According to r²SCAN, ordered LaRuGe0.5Si0.5 [P4mm, No. 99] (at 8 GPa) has a softest optical mode frequency at q = 0 (negative if unstable) of 102.5 cm^-1.

According to GGA-PBEsol, NiCuAl [Imm2] has a ν_VRH of 0.349, a longitudinal acoustic velocity (polycrystalline average) of 5.853 km s⁻¹, a polycrystalline shear wave velocity of 2.817 km s⁻¹ and a Debye characteristic temperature from elastic data of 415.4 K.

At the AM05+SOC level, SiGe4C [P3m1, No. 156] (at 4.5 GPa) shows a density of states within about 0.2 eV of the Fermi energy of 0.091 states/eV per atom.

At the GGA-PBEsol level, ordered Cd0.5Hg0.5Se [I-42d, No. 122] (remark: without LO-TO splitting) shows a top zone-centre optical mode of 188 cm^-1.

At the HLE17 level, Rb2HgGeSe4 [I-4] shows a harmonic mean of the directional hole effective masses of 1.157 m_e.

At the HSE level, In4BPSb4 [R3m, No. 160] shows a V/N of 29.6 Å³/atom.

At the DFT-LDA level, BaCuZnAl [R3m, No. 160] shows an enthalpy of formation of -0.21 eV atom⁻¹.

At the HSE level, PbZn4S2Se3 [R3m] (on the lattice of HgZn4S2Se3) shows a softest optical mode frequency at q = 0 (negative if unstable) of -30.05 cm^-1.

According to GGA-PBEsol, Pb2Fe2OS2F2 [I4/mmm, No. 139] has a net magnetization of 0.79 μB per atom.

At the BEEF-vdW level, B5N2P2As [I-4m2, No. 119] (at 7.5 GPa) shows a V/N of 9.4 Å³/atom.

According to EAM (force field), CuPdAu7 [P312, No. 149] has a polycrystalline shear wave velocity of 1.369 km s⁻¹ and a Debye characteristic temperature from elastic data of 182.5 K.

At the PBE0+SOC level, CsGeO6I [P312, No. 149] shows a calculated min. direct gap of 5.594 eV, a Hill-averaged shear modulus GH of 28.10 GPa, a Young's modulus E in the Hill approximation of 72.93 GPa, an elastic stiffness constant C11 of 177.8 GPa, an elastic stiffness constant C12 of 77.88 GPa and an elastic stiffness constant C13 of 16.09 GPa.

According to HSE, Rb2AsAgCl6 [Fm-3m, No. 225] has a softest optical mode frequency at q = 0 (negative if unstable) of -27.32 cm^-1.

According to GGA-PBEsol, Lu2CrO6 [I-42m] has a Debye characteristic temperature from elastic data of 340.9 K.

According to GGA-PBEsol, ReRuRhGe [F-43m, No. 216] (remark: without LO-TO splitting) has a top zone-centre optical mode of 156 cm^-1.

According to r²SCAN, CoB [Pnma, No. 62] ((010)-plane biaxial strain: +3%) has a V/N of 7.8 Å³/atom. Measurements on unstrained CoB (Pnma) find a volume of 7.86 Å³/atom (diffraction).

At the GGA-PBEsol level, magnetite (Fe3O4) (at 5 GPa) (remark: doubtful: the run may have ended in a false, metastable or unconverged electronic or spin state; without LO-TO splitting) shows a top zone-centre optical mode of 644 cm^-1. As measured, Fe3O4 (cubic inverse spinel, Fd-3m) at ambient pressure has a highest zone-centre phonon of 668 cm⁻¹ (single crystal, Raman spectroscopy).

According to AM05, FeNi4 [Immm, No. 71] ((100)-plane biaxial strain: -1.5%) has a calculated Eg of 0.00 eV.

At the r2SCAN+rVV10 level, Al6P2AsSb3 [P3m1] shows a V/N of 25.0 Å³/atom.

At the PET-OMat-S (machine-learned potential) level, LaScNiCu [Amm2, No. 38] shows a Hill-averaged shear modulus GH of 19.63 GPa, a Young's modulus E in the Hill approximation of 52.98 GPa, a ν_VRH of 0.349, a longitudinal acoustic velocity (polycrystalline average) of 3.703 km s⁻¹, a polycrystalline shear wave velocity of 1.782 km s⁻¹ and a Debye characteristic temperature from elastic data of 217.7 K.

At the rev-vdW-DF2 level, TlAlPAs [R3m] shows a softest optical mode frequency at q = 0 (negative if unstable) of 27.39 cm^-1.

At the SevenNet-0 (machine-learned potential) level, SrZnO2 [Pnma, No. 62] shows a V/N of 14.3 Å³/atom. In the lab, SrZnO2 (Pnma) shows a volume of 13.90 Å³/atom (diffraction).

According to PET-OMat-S (machine-learned potential), CsBr2 [C2/m, No. 12] has a softest optical mode frequency at q = 0 (negative if unstable) of 14.00 cm^-1.

At the GW (G₀W₀@HSE06) level, K2HgSe [Fm-3m, No. 225] shows a calculated Eg of 2.74 eV.

At the GGA-PBEsol level, Cs2Ti2O5 [C2/m, No. 12] (remark: doubtful) shows a harmonic mean of the directional hole effective masses of 2.356 m_e.

According to LDA (VWN), LaIr3Zn2 [P6/mmm, No. 191] has a density of states within about 0.2 eV of the Fermi energy of 0.801 states/eV per atom.

According to GGA-PBEsol, Sr3Al2O6 [I4/mmm, No. 139] ((001)-plane biaxial strain: +1.6%) has a calculated min. direct gap of 2.396 eV. When unstrained Sr3Al2O6 (Pa-3) is measured, the band gap is 6.3 eV.

According to r²SCAN, Cu3Zn [P4/mmm] has an enthalpy of formation of -0.04 eV atom⁻¹. Experimentally, Cu3Zn (phase not stated) has a formation enthalpy of -0.0781 eV/atom (298 K).

At the r2SCAN+SOC level, Mo2Ag2Cu [I4mm, No. 107] (at 4 GPa) shows a V/N of 14.9 Å³/atom.

According to HSE, Mn2FePt9 [P-3m1] has a net magnetization of 1.30 μB per atom.

At the r2SCAN+D3(BJ)-ATM level, Sc4In2GaN7 [R3m, No. 160] shows a V/N of 11.4 Å³/atom.

At the PET-OMat-S+D3(BJ) (machine-learned potential) level, ordered Mg0.75Hg0.25Te [P-43m, No. 215] shows a softest optical mode frequency at q = 0 (negative if unstable) of 21.77 cm^-1.